| crystal | space group | system | functional | result | measured |
|---|---|---|---|---|---|
| NNbTa | P3m1 | - | DFT (PBEsol) | lattice parameter a 3.100 Å; c-axis length 4.802 Å; D_calc 11.96 g/cm³; mean NN distance 2.152 Å | - |
| GeO₆Ti₂ | C222 | - | DFT (PBE) | lattice parameter a 5.702 Å; b lattice parameter 9.760 Å; c-axis length 6.221 Å; D_calc 2.536 g/cm³; mean NN distance 1.784 Å | - |
| F₄K₂OTe | Cmcm | under 4.5 GPa pressure | r2SCAN meta-GGA | lattice parameter a 6.082 Å; b lattice parameter 12.49 Å; c-axis length 6.426 Å; D_calc 4.052 g/cm³; mean NN distance 2.139 Å; shortest Te–neighbor distance in the first coordination shell 1.787 Å | F4K2OTe (Cmcm): a = 6.3, b = 13.989, c = 6.517 Å (diffraction, on the paper's own axes) |
| SrAg4CTe | R3m | - | DFT (PBE) | lattice parameter a 4.576 Å; c-axis length 24.93 Å; D_calc 7.258 g/cm³; mean NN distance 2.621 Å | - |